formula	symmetry	case	functional	remark	result	lab value
ScAl₃N₄	P3m1	-	HSE06	-	mean atomic volume 10.9 A^3/atom	-
AgRh₃As₂Se₆	P1	-	r2SCAN+rVV10, with independent particles	-	thin-film extinction coefficient (k) at λ = 365 nm 2.51; real part of the film's complex refractive index at 365 nm 3.15	-
YW₂O₆	Pmc2₁	-	r²SCAN	-	bulk elastic modulus 188 GPa	-
TeOBr2	Imm2	(130) surface	r2SCAN+rVV10	-	γ_surf 0.16 J m-2	-
CoNi₃H₆	P1	(001) face	r²SCAN	-	γ_surf 0.69 J m-2	-
Ga₂BiSb	I4̄2d	-	r2SCAN+rVV10	-	net spin moment 0.00 Bohr magnetons per atom	-
ScAsTe₃	C2/m	-	HSE06	-	calculated bandgap 0.49 eV	-
MnAlAsSe	R3m	-	r²SCAN	-	mean atomic volume 23.8 A^3/atom	-
Rb₂Ba₃Ta₂W₂O₁₅	P3̄m1	-	r²SCAN	-	E_form -2.88 eV atom⁻¹	-
Dy6TmS8	Fm-3m	-	r²SCAN	-	plasma energy ħω_p (r2SCAN) 4.69 eV; line resistivity at 8 nm linewidth and 300 K (square cross-section, r2SCAN) 39.1 μΩ·cm; phonon-limited electrical resistivity at 77 K from the Ziman formula 5.31 μΩ·cm; Drude momentum relaxation time at T = 300 K calculated with r²SCAN 7.6 fs; r2SCAN phonon-limited TCR at 300 K 0.357 % per K; maximum-to-minimum directional resistivity ratio from the r²SCAN functional 1.00	-
Cu₃Au₃Ta₂Te₈	R3m	temperature: 300	derived from AMSET without the carriers' screening of phonons (r2SCAN's bands fitted to HSE06's, with spin-orbit coupling), and from the phonons' Boltzmann equation (r2SCAN)	-	maximum p-type thermoelectric figure of merit at 600 K (κ_L scaled from 300 K) 1.22	-
Ni2SiO4	Fd-3m	-	r2SCAN+U	without LO-TO splitting	ω_max(Γ) 838 cm⁻¹	highest zone-centre phonon = 848 cm⁻¹ (Raman)